Calculated properties

Task: estimate the DFT (PBEsol) result for CoAgSn2 in P-3m1 (remark: without LO-TO splitting).
Answer: highest Γ-point phonon frequency 227 cm^-1

Q: What does PET-OMAD-S (machine-learned potential) give for Sn2Ge3C in Cm (remark: without LO-TO splitting)?
A: The highest Γ-point phonon frequency is 598 cm^-1.

Task: estimate the HSE06+D3(BJ) result for Y₄Se₃SCl₄ in Fmm2, #42 (+2.25% shear strain between [100] and [001]) (remark: without LO-TO splitting).
Answer: highest Γ-point phonon frequency 291 cm^-1

Q: What does optB88-vdW give for Li₃SbS₄ in P4̄3m, #215 (remark: without LO-TO splitting)?
A: The highest Γ-point phonon frequency is 427 cm^-1.

Q: What does HSE06 hybrid DFT give for In₄Au₄BiSb₃ in P4̄3m, #215 (remark: without LO-TO splitting)?
A: The highest Γ-point phonon frequency is 135 cm^-1.

Task: estimate the HSE06 hybrid DFT result for BaMgIn₃ in I4̄m2, #119 (-1% biaxial strain in the (001) plane) (remark: without LO-TO splitting).
Answer: highest Γ-point phonon frequency 196 cm^-1

Task: estimate the DFT (PBEsol) result for Y₂Se₃ in R3̄c, #167 (remark: without LO-TO splitting).
Answer: highest Γ-point phonon frequency 201 cm^-1

Task: estimate the r2SCAN meta-GGA result for CaSO4 in I41/amd (remark: without LO-TO splitting).
Answer: highest Γ-point phonon frequency 1119 cm^-1
In experiments on CaSO4 (Cmcm), the highest zone-centre phonon is 1160 cm⁻¹ (Raman).